Computed values

[r2SCAN meta-GGA] SiGe (P3m1), +1.5% biaxial strain in the (0001) plane: cell parameter a = 3.973 Å, cell parameter along the c axis = 15.98 Å, density = 3.827 g/cc, ⟨d_NN⟩ = 2.410 Å, distance from silicon to the closest atom in its first coordination shell = 2.401 Å, longest Si–X distance (X = first-shell neighbor) = 2.427 Å
[r2SCAN meta-GGA] Be2Zn3CdSe4Te2 (P1): cell parameter a = 6.988 Å, lattice constant b = 7.019 Å, cell parameter along the c axis = 7.022 Å, density = 5.290 g/cc, ⟨d_NN⟩ = 2.373 Å, average distance from Se to its 4 nearest neighbors = 2.437 Å
[r2SCAN meta-GGA] half-Heusler ScPtBi: cell parameter a = 6.493 Å, density = 10.89 g/cc, ⟨d_NN⟩ = 2.812 Å
[r²SCAN+D3(BJ)] ZrS3 (P21/m), -1.5% uniaxial strain along [010]: cell parameter a = 5.150 Å, lattice constant b = 3.579 Å, cell parameter along the c axis = 9.033 Å, density = 3.767 g/cc, ⟨d_NN⟩ = 2.332 Å, distance from zirconium to the closest atom in its first coordination shell = 2.596 Å; vs observed: ZrS3 (P21/m): a = 5.12, b = 3.62, c = 8.98 Å (powder X-ray diffraction, on the paper's own axes); unstrained ZrS3 (P21/m): density = 3.82 g/cm³
[HSE06 hybrid DFT] MnSiO3 (R-3): cell parameter a = 4.780 Å, cell parameter along the c axis = 14.33 Å, density = 4.604 g/cc, ⟨d_NN⟩ = 1.830 Å, distance from oxygen to the closest atom in its first coordination shell = 1.772 Å, longest O–X distance (X = first-shell neighbor) = 2.061 Å; vs observed: MnSiO3 (rhodonite, triclinic, P-1): density = 3.72 g/cm³
[r2SCAN meta-GGA] V7Cr (I4/mmm): cell parameter a = 4.181 Å, cell parameter along the c axis = 11.88 Å, density = 6.536 g/cc, ⟨d_NN⟩ = 2.552 Å, distance from chromium to the closest atom in its first coordination shell = 2.545 Å, longest Cr–X distance (X = first-shell neighbor) = 2.545 Å
[HSE06 hybrid DFT] BaAg2SnS4 (I222), -2.4% uniaxial strain along [010]: cell parameter a = 6.901 Å, lattice constant b = 7.094 Å, cell parameter along the c axis = 8.302 Å, density = 4.903 g/cc, ⟨d_NN⟩ = 2.532 Å, distance from tin to the closest atom in its first coordination shell = 2.394 Å; vs observed: BaAg2SnS4 (I222): a = 6.885, b = 7.122, c = 8.136 Å (single crystal, single-crystal X-ray diffraction, on the paper's own axes); unstrained BaAg2SnS4 (orthorhombic, I222): density = 5.003 g/cm³ (single crystal, X-ray density)
[HSE06 hybrid DFT] LT-TiPtGe: cell parameter a = 5.931 Å, density = 10.04 g/cc, ⟨d_NN⟩ = 2.568 Å, distance from platinum to the closest atom in its first coordination shell = 2.568 Å, longest Pt–X distance (X = first-shell neighbor) = 2.568 Å; vs observed: a = 5.935 Å (powder, diffraction)
[HSE06 hybrid DFT] Pb3Sn3SeS5 (Cm): cell parameter a = 7.062 Å, lattice constant b = 12.23 Å, cell parameter along the c axis = 7.982 Å, density = 6.133 g/cc, ⟨d_NN⟩ = 2.762 Å, conventional-cell β = 107.1 °
[GGA-PBEsol] NaIBr2 (C2/m): cell parameter a = 7.947 Å, lattice constant b = 4.589 Å, cell parameter along the c axis = 8.562 Å, density = 3.464 g/cc, ⟨d_NN⟩ = 2.775 Å, average distance from Na to its 6 nearest neighbors = 2.980 Å
[r2SCAN meta-GGA] BaAuIn2Si (I4mm): cell parameter a = 4.661 Å, cell parameter along the c axis = 11.62 Å, density = 7.789 g/cc, ⟨d_NN⟩ = 2.818 Å
[r2SCAN meta-GGA] Rb2CdF4 (I4/mmm): cell parameter a = 4.421 Å, cell parameter along the c axis = 13.91 Å, density = 4.389 g/cc, ⟨d_NN⟩ = 2.359 Å; vs observed: a = 4.414, c = 13.98 Å (K2NiF4 type)
[r2SCAN meta-GGA] tetragonal PdO (P42/mmc): cell parameter a = 3.056 Å, cell parameter along the c axis = 5.373 Å, density = 8.103 g/cc, ⟨d_NN⟩ = 2.034 Å, distance from oxygen to the closest atom in its first coordination shell = 2.034 Å, longest O–X distance (X = first-shell neighbor) = 2.034 Å; vs observed: a = 3.036, c = 5.34 Å (tetragonal), density = 8.3 g/cm³
[r2SCAN meta-GGA] Zn3S2Te (P3m1), -1.5% biaxial strain in the (0001) plane: cell parameter a = 3.925 Å, cell parameter along the c axis = 9.857 Å, density = 4.896 g/cc, ⟨d_NN⟩ = 2.369 Å, distance from zinc to the closest atom in its first coordination shell = 2.308 Å, longest Zn–X distance (X = first-shell neighbor) = 2.628 Å
[r2SCAN meta-GGA] CuS (F-43m): cell parameter a = 5.165 Å, density = 4.609 g/cc, ⟨d_NN⟩ = 2.236 Å; vs observed: CuS (P63/mmc): density = 4.64 g/cm³ (298 K); CuS (zincblende, F-43m): a = 5.387 Å (film, electron diffraction)
[r2SCAN meta-GGA] Ba2Zn4AlGaSn2 (Amm2): cell parameter a = 6.529 Å, lattice constant b = 6.565 Å, cell parameter along the c axis = 11.18 Å, density = 6.034 g/cc, ⟨d_NN⟩ = 2.830 Å
[r2SCAN meta-GGA] Ba3As2P4N8O6 (P-1): cell parameter a = 6.397 Å, lattice constant b = 7.497 Å, cell parameter along the c axis = 7.528 Å, density = 4.702 g/cc, ⟨d_NN⟩ = 1.754 Å, distance from barium to the closest atom in its first coordination shell = 2.753 Å
[r2SCAN meta-GGA] CuZn2AlTe4 (I-42m): cell parameter a = 6.078 Å, cell parameter along the c axis = 12.12 Å, density = 5.429 g/cc, ⟨d_NN⟩ = 2.607 Å
[r2SCAN meta-GGA] Ca2Rh3As (R-3m): cell parameter a = 5.523 Å, cell parameter along the c axis = 11.92 Å, density = 7.335 g/cc, ⟨d_NN⟩ = 2.674 Å, distance from rhodium to the closest atom in its first coordination shell = 2.548 Å, longest Rh–X distance (X = first-shell neighbor) = 3.152 Å
[r2SCAN meta-GGA] KAg2PS4 (I-42m): cell parameter a = 6.625 Å, cell parameter along the c axis = 8.236 Å, density = 3.804 g/cc, ⟨d_NN⟩ = 2.330 Å; vs observed: a = 6.647, c = 8.169 Å (diffraction)
[GGA-PBEsol] Yb2BiTe (R-3m) (remark: doubtful): cell parameter a = 4.331 Å, cell parameter along the c axis = 22.24 Å, Yb-site bond length averaged over the 6 nearest neighbours = 3.112 Å
[r2SCAN meta-GGA] MgZnS2 (Pna21), -0.5% biaxial strain in the (001) plane: cell parameter a = 6.741 Å, lattice constant b = 7.802 Å, cell parameter along the c axis = 6.387 Å, density = 3.041 g/cc, ⟨d_NN⟩ = 2.359 Å, distance from magnesium to the closest atom in its first coordination shell = 2.433 Å
[r2SCAN meta-GGA] LaAgO (P4/nmm): cell parameter a = 4.041 Å, cell parameter along the c axis = 7.852 Å, density = 6.805 g/cc, ⟨d_NN⟩ = 2.587 Å
[HSE06 hybrid DFT] Rb2CsKAg4S4 (C2/m), +2% biaxial strain in the (100) plane: cell parameter a = 21.05 Å, lattice constant b = 4.481 Å, cell parameter along the c axis = 7.794 Å, density = 4.383 g/cc, ⟨d_NN⟩ = 2.895 Å, distance from sulfur to the closest atom in its first coordination shell = 2.566 Å
[r2SCAN meta-GGA] LuScZnIn (I4/mmm): cell parameter a = 4.921 Å, cell parameter along the c axis = 14.18 Å, density = 7.739 g/cc, ⟨d_NN⟩ = 2.983 Å, distance from indium to the closest atom in its first coordination shell = 3.099 Å, longest In–X distance (X = first-shell neighbor) = 3.546 Å
[HSE06 hybrid DFT] double perovskite Ca3WO6: cell parameter a = 5.532 Å, lattice constant b = 5.807 Å, cell parameter along the c axis = 9.712 Å, density = 5.167 g/cc, ⟨d_NN⟩ = 2.032 Å, conventional-cell β = 124.5 °; vs observed: a = 5.54, b = 5.79 Å (powder XRD, on the paper's own axes)
[r2SCAN meta-GGA] Sc2GaAlN4 (C2/m), at 2 GPa: cell parameter a = 10.01 Å, lattice constant b = 3.071 Å, cell parameter along the c axis = 5.320 Å, density = 5.007 g/cc, ⟨d_NN⟩ = 2.121 Å, distance from gallium to the closest atom in its first coordination shell = 2.138 Å
[r2SCAN meta-GGA] Sn8GeSi (I-4): cell parameter a = 10.06 Å, cell parameter along the c axis = 6.372 Å, density = 5.413 g/cc, ⟨d_NN⟩ = 2.638 Å
[r2SCAN meta-GGA] Nb4AsP3 (Pmm2): cell parameter a = 3.360 Å, lattice constant b = 3.377 Å, cell parameter along the c axis = 11.54 Å, density = 6.842 g/cc, ⟨d_NN⟩ = 2.549 Å, distance from phosphorus to the closest atom in its first coordination shell = 2.533 Å
[rVV10] alpha-oxygen (O), at 3 GPa: cell parameter a = 3.826 Å, lattice constant b = 4.855 Å, cell parameter along the c axis = 3.085 Å, density = 1.997 g/cc; vs observed: O2 (α, C2/m) at ambient pressure: density = 1.53 g/cm³ (crystallographic)
[r2SCAN meta-GGA] Sc4Ru3In (P4/mmm): cell parameter a = 4.583 Å, cell parameter along the c axis = 6.720 Å, density = 7.032 g/cc, ⟨d_NN⟩ = 2.803 Å
[GGA-PBEsol] InF3 (R-3c) (remark: doubtful): cell parameter a = 5.407 Å, cell parameter along the c axis = 14.44 Å; vs observed: a = 5.419, c = 14.43 Å (VF3 type)